First-principles data

* GaAlO3 (R3c), neutral Al-on-Ga antisite defect (Al_Ga), 40-atom supercell: revPBE computed maximum gap around the Fermi energy 4.145 eV, computed gap between the highest occupied and lowest unoccupied levels 4.145 eV; vs expt.: GaAlO3 (alloy, R-3c): band gap 6.45 eV (film, XPS energy-loss onset)
* ordered Hf0.5Ti0.5W2 (F-43m), Nb on the W site (Nb_W), with 25% niobium: RPBE+SOC density of states within about 0.4 eV of the Fermi energy 0.663 states/eV per atom
* B3 aluminum arsenide, (110) face, slab thickness = 6.0 Å: GGA-PBE E_vac − E_CBM 4.96 eV; vs expt.: AlAs (zincblende, F-43m): electron affinity 3.5 eV (298 K)
* RhPd (P4/mmm): GGA-PBEsol unit-cell parameter a 2.714 Å, c lattice constant 3.801 Å, calculated density 12.41 g/cm^3, mean NN distance 2.701 Å, min. internuclear distance 2.701 Å